Compound  Symmetry  System  Theory  Remark  Result  experimental value
orthorhombic HfSTe  Aem2, orthorhombic  -  r2SCAN+D3(BJ)  -  lattice constant a 12.99 Å; b-axis lattice constant 3.800 Å; lattice parameter c 6.554 Å; density 6.940 g/cm³; mean nearest-neighbor separation 2.647 Å; shortest Hf–neighbor distance in the first coordination shell 2.531 Å  -
rhombohedral Ba2BiTaO6  -  applied [1-100]–[0001] shear of +2.4%  HSE06+BSE  -  index of refraction at 589 nm (excitons included) 2.455  -
2H β-GaSe  -  -  B3LYP  -  calculated band-gap energy 2.18 eV  band gap = 2.0 eV
rhombohedral PdPbBr6  R-3m, rhombohedral  -  hybrid DFT (HSE06)  -  calculated Eg (direct) 0.877 eV  -
orthorhombic MgCuAgI4  Aem2, orthorhombic  -  PET-OMat-S (machine-learned potential)  -  polycrystalline transverse sound velocity 1.208 km s⁻¹; θD from the mean sound velocity 121.2 K  -
cubic Fe3Si  Fm-3m, cubic  -4.5% [111] uniaxial strain  DFT (LDA)  -  net spin moment 0.99 μB/atom  unstrained Fe3Si (Fm-3m): saturation moment per atom = 1.2 μB (saturation magnetization)
tetragonal CuIn5  P4/mmm, tetragonal  biaxially strained by -4.5% in the (100) plane  DFT (r2SCAN)  -  DOS within ~0.2 eV of EF 0.399 states/eV per atom; avg. in-plane stress (+ = tension) -2.378 GPa  -
TiPdGe  P-62m  +0.8% uniaxial strain along [0001]  DFT (r2SCAN)  -  V/N 15.6 A^3/atom  unstrained TiPdGe (P-62m): volume = 15.52 Å³/atom (293 K, diffraction)
Cr5Al2CN2  R-3m  -  hybrid DFT (HSE06)  not the ground state  net spin moment 0.93 μB/atom  -
cubic ScB3N4  P-43m, cubic  -  hybrid DFT (HSE06)  -  K0 282 GPa  -
rhombohedral BaSrZr2O6  R3m, rhombohedral  at a pressure of 10 GPa  DFT (r2SCAN)  -  V/N 13.8 A^3/atom  -
tetragonal CuMg2GaTe4  I-42m, tetragonal  -  DFT (r2SCAN)  -  V/N 30.5 A^3/atom  -
orthorhombic Pb5Sn2Se7  Immm, orthorhombic  -  DFT (r2SCAN)  -  E_f -0.60 eV/atom  -
hexagonal GaP  -  at a pressure of 2 GPa  hybrid DFT (HSE06)  -  lattice constant a 3.820 Å; lattice parameter c 6.297 Å; density 4.202 g/cm³; mean nearest-neighbor separation 2.344 Å; shortest P–neighbor distance in the first coordination shell 2.344 Å; first-shell P bond distance (max.) 2.354 Å  GaP (P63mc): a = 3.839, c = 6.34 Å (nanostructure, powder X-ray diffraction); GaP (cubic -43m, F-43m) at ambient pressure: density = 4130 kg/m³, or 4.13 g/cm³
monoclinic Y2PdSi  P21/m, monoclinic  -  DFT-PBEsol  -  calculated band-gap energy 0.00 eV  -
orthorhombic Fr3KBrCl3  Amm2, orthorhombic  -  DFT (r2SCAN)  -  E_f -2.12 eV/atom  -